DFT results

Within r²SCAN, silicon substituting for indium in monoclinic AsInRb in C2/m, no. 12 (1 of 12 replaced) is found to have an a-axis lattice constant of 11.27 Å, a length of lattice vector b of 4.455 Å, a c of 8.069 Å, an average bond length at the dopant site (4 nearest neighbors) of 2.575 Å and a change in average atomic volume of -0.356 %.
A neutral vacant sulfur site (site 2 of 4) in a sheet of PtS4Se2Sn2 (27 atoms per supercell) was studied in SCAN+rVV10 (remark: doubtful), where its electron affinity χ equals 4.81 eV.
Within optPBE-vdW, tetragonal CaGeSr in P4/nmm, no. 129 is found to have a volume per atom of 31.8 Å³ per atom. In experiments on CaGeSr (Pnma), the volume is 30.77 Å³/atom (diffraction).
A neutral vacant aluminum site in tetragonal Al2IrNi2RhTi2 in P-4m2, no. 115 (32 atoms per supercell) was studied in r²SCAN, where its density of electronic states g(E) within roughly 0.4 eV on either side of the Fermi level equals 0.720 states/eV per atom.
Within DFT-LDA, the orthorhombic Mg2ScSn3(010) surface in Cmmm, no. 65 (21.4 Å thin film) is found to have a surface formation energy of 0.58 J m-2.
orthorhombic GaMn2Zn5 in Pbam, no. 55 was studied in GGA-PBEsol, where its density of electronic states g(E) within roughly 0.4 eV on either side of the Fermi level equals 0.461 states/eV per atom, its near-EF spin polarization equals -8.83 % and its maximum local spin moment equals 2.693 μ_B.
Within r2SCAN+SOC, the monoclinic BiInS2(010) surface in C2/m, no. 12 (9.3 Å thin film) is found to have an electron affinity χ of 4.85 eV.
A film, in (11-20) orientation, of As2HfMg (about 8 Å thick, orientation given in the ordered crystal's axes, with bismuth in place of the outermost arsenic) was studied in TASK, where its density of electronic states g(E) within roughly 0.2 eV on either side of the Fermi level equals 0.270 states/eV per atom.
Within SCAN+rVV10, the orthorhombic In2N3Sc(010) surface in Immm, no. 71 (7.0 Å thin film) is found to have an ionization potential of 4.32 eV.
Within HSE, germanium substituting for aluminum in tetragonal Ag7Al in P4/mmm, no. 123 (1 of 4 replaced) is found to have a density of electronic states g(E) within roughly 0.4 eV on either side of the Fermi level of 0.252 states/eV per atom.
A sheet of BiSBr in P21/m (3 layers) was studied in HISS, where its average electron effective mass equals 0.27 m_0.
Within r²SCAN, tetragonal F5KNaNbO in P4/nmm, no. 129 is found to have an a-axis lattice constant of 5.900 Å and a c of 8.486 Å. In the lab, it shows a = 5.914, c = 8.511 Å (single crystal, 100 K, single-crystal X-ray diffraction).
monoclinic Se3Ti2 in P21/m, no. 11 was studied in PET-OMat-S (machine-learned potential), where its incompressibility equals 55 GPa.
the orthorhombic ordered AlP0.5Sb0.5(110) surface in Pmc21, no. 26 (10.6 Å thin film) was studied in DFT-LDA, where its theoretical energy band gap equals 1.36 eV.
Within r²SCAN, a neutral vacant lithium site in orthorhombic ordered Na0.75Li0.25I in Cmmm, no. 65 (32-atom host supercell, chemical potentials taken from the elemental phases) is found to have an E_f of 3.75 eV.
Within HSE, orthorhombic F3OW in Cmcm, no. 63 is found to have a theoretical energy band gap of 0.00 eV.